Computed values

RbSrCO₃F (P-6m2), +2% isotropic strain within the (10-10) plane by PET-OMAD-S (machine-learned potential) => volume 16.8 Å³/atom [observed: unstrained RbSrCO3F (P-6m2): volume = 16.65 Å³/atom (293 K, diffraction)]